We ran revTPSS on β-Pt3Nb and found that its lattice parameter a is 4.872 Å, its unit cell dimension b is 5.540 Å, its c lattice constant is 9.286 Å and its ∠(a, c) is 100.69 degrees. As measured, Pt3Nb (P21/m) has b = 5.537 Å (on the paper's own axes). We ran B3LYP on orthorhombic neodymium orthoferrite and found that its lattice parameter a is 5.688 Å, its unit cell dimension b is 7.830 Å and its c lattice constant is 5.487 Å. Measurements on it find a = 5.589, b = 7.762, c = 5.449 Å (293 K, diffraction, on the paper's own axes). When galenobismutite (Bi2PbS4) is calculated with vdW-DF-cx, the bulk modulus K is 57 GPa. When it is measured, the bulk modulus is 51 GPa (galenobismutite, single crystal, third-order Birch-Murnaghan fit to 20.9 GPa, X-ray diffraction under pressure). We ran DFT (r2SCAN) on alpha-molybdenum(VI) oxide in No. 62 and found that its lattice parameter a is 14.444 Å, its unit cell dimension b is 3.677 Å and its c lattice constant is 3.917 Å. In the lab, it shows a = 3.97, b = 13.86, c = 3.71 Å (orthorhombic alpha, Pbnm setting, X-ray diffraction, on the paper's own axes). When akermanite dicalcium magnesium disilicate is calculated with hybrid DFT (HSE06), the calculated minimum direct band gap is 6.75 eV. When orthorhombic barium hydride is calculated with r2SCAN+D4, the lattice parameter a is 6.754 Å, the unit cell dimension b is 4.133 Å and the c lattice constant is 7.817 Å. When it is measured, a = 6.792, b = 4.168, c = 7.858 Å (diffraction, on the paper's own axes). We ran HSE06+D3 on rock-salt BaSe in Fm-3m and found that its frequency of the highest optical mode at Γ with LO–TO splitting is 181 cm-1 and its longitudinal optical phonon frequency at the Γ point is 181 cm-1. Experimentally, it has a zone-centre LO phonon of 156 cm⁻¹. We ran vdW-DF2 on Ir3Ge7-type molybdenum antimonide and found that its μ_spin(Mo) is 0.00 Bohr magnetons. We ran revTPSS on orthorhombic vanadium(III) oxychloride in No. 59 (remark: it relaxed far from the starting structure) and found that its cell volume per atom is 20 Å³ per atom. In experiments on VOCl (Pmmn), the volume is 16.44 Å³/atom (diffraction). We ran vdW-DF2 on rutile SnO2 in P42/mnm and found that its cell volume per atom is 13 Å³ per atom. In experiments on it, the volume is 11.92 Å³/atom (diffraction). When TmPO4 in I41/amd is calculated with BLYP (remark: 4f levels left out), the calculated minimum direct band gap is 5.87 eV. We ran revPBE on tetragonal PbTl4Te3 in No. 140 and found that its lattice parameter a is 9.117 Å and its c lattice constant is 13.770 Å. Measurements on it find a = 8.856 Å (tetragonal). We ran hybrid DFT (HSE06) on L21 SnTiCo2 and found that its ΔE_f is -0.4 eV per atom. In experiments on SnTiCo2 (Fm-3m), the formation enthalpy is -154 kJ/mol (powder, 298 K, high-temperature direct synthesis calorimetry). We ran r2SCAN0 on orthorhombic VAgCs2S4 in No. 70 and found that its cell volume per atom is 32 Å³ per atom. In the lab, VAgCs2S4 (Fddd) shows a volume of 30.87 Å³/atom (diffraction). We ran r2SCAN+D4 on EuWO4 in I41/a and found that its μ_spin(Eu) is 6.65 Bohr magnetons and its μ_spin(W) is 0.07 Bohr magnetons. When hexagonal close-packed thulium is calculated with AM05, the polycrystalline shear modulus G is 32.7 GPa, the E (polycrystalline average) is 79.8 GPa, the polycrystalline Poisson's ratio ν is 0.220, the second-order elastic constant C11 is 91.6 GPa, the second-order elastic constant C12 is 27.1 GPa and the second-order elastic constant C13 is 23.4 GPa. When it is measured, the shear modulus is 30.4 GPa, the Young's modulus is 75.8 GPa, the Poisson's ratio is 0.213 (hcp), the C11 is 92.5 GPa (ultrasonic velocities at room temperature) and the C12 is 33.5 GPa (ultrasonic velocities at room temperature). We ran optB88-vdW on Co2FeSi in Fm-3m and found that its ΔE_f is -0.3 eV per atom. Measurements on it find a formation enthalpy of -154 kJ/mol, or -0.398 eV/atom (powder, 298 K, high-temperature direct synthesis calorimetry). We ran LAK on cubic potassium sulphide in No. 225 and found that its calculated band gap is 2.7 eV. We ran DFT (r2SCAN) on orthorhombic Au3Hf in No. 59 and found that its ΔE_f is -0.5 eV per atom. When B27 iron monoboride is calculated with r2SCAN+D3, the polycrystalline shear modulus G is 170 GPa, the E (polycrystalline average) is 413 GPa, the polycrystalline Poisson's ratio ν is 0.217, the second-order elastic constant C11 is 365 GPa, the second-order elastic constant C12 is 180 GPa and the second-order elastic constant C13 is 127 GPa. In experiments on it, the Young's modulus is 600 GPa (orthorhombic) and the Poisson's ratio is 0.15. We ran revPBE on Heusler Co2TiAl in Fm-3m and found that its μ_spin(Co) is 0.65 Bohr magnetons. In the lab, Co2TiAl (Fm-3m) shows an ordered moment of 0.35 μB (for Co). When orthorhombic ZnSiN2 in Pna21 is calculated with AM05, the lattice parameter a is 5.239 Å, the unit cell dimension b is 6.238 Å and the c lattice constant is 5.025 Å. In experiments on it, a = 5.246, b = 6.28, c = 5.022 Å (powder XRD, on the paper's own axes). We ran r2SCAN0 on triclinic zinc molybdate and found that its optical dielectric constant is 3.20. When CsAg5Te3 in P42/mnm is calculated with hybrid DFT (HSE06), the ΔE_f is -0.4 eV per atom.